DFT results

| formula | symmetry | system | experimental value | method | result |
|---|---|---|---|---|---|
| monoclinic ClO12Sb4Tl2Y | Cm | - | - | r²SCAN+rVV10 | volume 14.2 Å³ per atom |
| tetragonal GeTe2Y3 | I4/mmm | (001) slab | - | r²SCAN | vacuum work function 3.14 eV |
| YScO3 | Pnma | - | YScO3 (phase not stated): band gap = 5.8 eV (film, co-sputtered on Ge) | DD-RSH-CAM with spin-orbit coupling | calculated bandgap energy 7.73 eV |
| rhombohedral BaLa2O4 | R3m | - | - | HSE06 | magnetic moment per atom 0.00 Bohr magnetons per atom |
| hexagonal CoW | P63/mmc | - | - | r²SCAN | volume 12.9 Å³ per atom |
| wurtzite MgTe | - | - | band gap = 3.49 eV (β, wurtzite, direct) | an optimally tuned hybrid with spin-orbit coupling | calculated bandgap energy 4.18 eV |
| tetragonal Ba3SiTe5 | P4/ncc | - | - | HSE06 | calculated direct gap E_g^dir 1.41 eV |
| orthorhombic CoMnTi | Cmcm | - | - | r²SCAN | modulus of rigidity 87 GPa; elastic modulus (E) 214 GPa |
| orthorhombic Ca2Ge4Hf3 | Pnma | - | - | r²SCAN | volume 21.1 Å³ per atom |
| rhombohedral AlMo2Nb2 | R-3m | - | - | r²SCAN | volume 16.6 Å³ per atom |
| hexagonal B2O3 | P-6 | treated as non-magnetic | B2O3 (P3121): volume = 9.05 Å³/atom (diffraction) | r²SCAN | volume 13.6 Å³ per atom |
| orthorhombic Pt4Si | Cmmm | (010) slab | - | r²SCAN | vacuum work function 5.58 eV |